First-principles data

| Formula | Space group | System | Theory | Cell volume per atom [Å³ per atom] | expt. |
|---|---|---|---|---|---|
| BiLa2MgO6 | R-3, rhombohedral | at 8 GPa | PBEsol | 13.1 | - |
| AlBiGaP | Pmm2, orthorhombic | - | PBE | 26.5 | - |
| Li4GaBSb2 | R-3m | at 1.5 GPa | PET-MAD-S 1.6 (machine-learned potential) | 16.6 | - |
| 2H-CuInO2 | P63/mmc, hexagonal | - | MACE-MPA-0 (machine-learned potential) | 14.4 | CuInO2 (R-3m): volume = 13.60 Å³/atom (diffraction) |